Crystal; Space group; Case; Functional; Remark; Result; experimental value
ordered Hf0.75Zr0.25O2; P1, No. 1; at 300 K; r2SCAN; -; "lattice thermal conductivity (κ_l) along [100] 8.7 W/m·K; b-axis lattice thermal conductivity 10 W/m·K; phonon thermal conductivity parallel to c 9.3 W/m·K"; -
aluminum germanide (Al6Ge5); R-3c, No. 167; at 600 K; r2SCAN; -; "κ_ph 3.0 W/m·K; κ_lat without phonon-isotope scattering 3.1 W/m·K; κ_ph with boundary scattering for 100 nm grains 1.8 W/m·K; thermal diffusivity of the lattice 1.5 mm²/s; ρc_v 2.01 MJ/(m³ K); anharmonic linewidth/frequency (heat-capacity-weighted, %) 4.3"; -
lanthanum manganese nitride (La2MnN3); Immm, No. 71; at 600 K; r2SCAN; -; "lattice thermal conductivity (κ_l) along [100] 4.4 W/m·K; b-axis lattice thermal conductivity 5.8 W/m·K; phonon thermal conductivity parallel to c 4.3 W/m·K"; -
Ca4N2S; Cmcm, No. 63; at 300 K; r2SCAN; -; "lattice thermal conductivity (κ_l) along [100] 5.4 W/m·K; b-axis lattice thermal conductivity 3.6 W/m·K; phonon thermal conductivity parallel to c 3.7 W/m·K"; -
MgAlB14; Imma; at 300 K; r2SCAN; "metallic, and in good metals electrons carry most of the heat; the lattice part leaves out scattering by electrons, so may be too high"; "κ_ph 12 W/m·K; κ_lat without phonon-isotope scattering 13 W/m·K; κ_ph with boundary scattering for 100 nm grains 7.8 W/m·K; thermal diffusivity of the lattice 4.3 mm²/s; ρc_v 2.74 MJ/(m³ K); anharmonic linewidth/frequency (heat-capacity-weighted, %) 0.75"; -
silver chromium tin selenide (AgCr4SnSe8); F-43m, No. 216; at 600 K; r2SCAN; "metallic, and in good metals electrons carry most of the heat; the lattice part leaves out scattering by electrons, so may be too high"; "κ_ph 1.8 W/m·K; κ_lat without phonon-isotope scattering 1.8 W/m·K; κ_ph with boundary scattering for 100 nm grains 1.3 W/m·K; thermal diffusivity of the lattice 0.99 mm²/s; ρc_v 1.79 MJ/(m³ K); anharmonic linewidth/frequency (heat-capacity-weighted, %) 3.0"; -
Sr(VO)2(PO4)2; Fdd2, No. 43; at 600 K; r2SCAN+U; -; "lattice thermal conductivity (κ_l) along [100] 2.3 W/m·K; b-axis lattice thermal conductivity 2.1 W/m·K; phonon thermal conductivity parallel to c 3.0 W/m·K"; -
chalcopyrite BeSiP2; -; at 300 K; r2SCAN; -; "κ_ph 130 W/m·K; κ_lat without phonon-isotope scattering 130 W/m·K; κ_ph with boundary scattering for 100 nm grains 31 W/m·K; thermal diffusivity of the lattice 68 mm²/s; ρc_v 1.86 MJ/(m³ K); anharmonic linewidth/frequency (heat-capacity-weighted, %) 0.24"; -
ordered Cd0.5Zn0.5SiAs2; I-4, No. 82; at 300 K; r2SCAN; -; "κ_ph 11 W/m·K; κ_lat without phonon-isotope scattering 11 W/m·K; κ_ph with boundary scattering for 100 nm grains 4.3 W/m·K; thermal diffusivity of the lattice 6.7 mm²/s; ρc_v 1.65 MJ/(m³ K); anharmonic linewidth/frequency (heat-capacity-weighted, %) 0.68"; -
GaS; R-3m; at 300 K; r2SCAN+rVV10; -; "κ_ph 23 W/m·K; κ_lat without phonon-isotope scattering 24 W/m·K; κ_ph with boundary scattering for 100 nm grains 11 W/m·K; thermal diffusivity of the lattice 14 mm²/s; ρc_v 1.72 MJ/(m³ K); anharmonic linewidth/frequency (heat-capacity-weighted, %) 0.53"; GaS (P63/mmc): thermal conductivity 10 W/(m K) (single crystal, in the basal plane, 295 K, steady-state heat flow)
Mg3Ta6O11; P-3m1; at 300 K; r2SCAN; -; "lattice thermal conductivity (κ_l) along [100] 19 W/m·K; b-axis lattice thermal conductivity 19 W/m·K; phonon thermal conductivity parallel to c 15 W/m·K"; -
NiAs-type MgSe; -; at 600 K; r2SCAN; -; "lattice thermal conductivity (κ_l) along [100] 2.1 W/m·K; b-axis lattice thermal conductivity 2.1 W/m·K; phonon thermal conductivity parallel to c 3.0 W/m·K"; -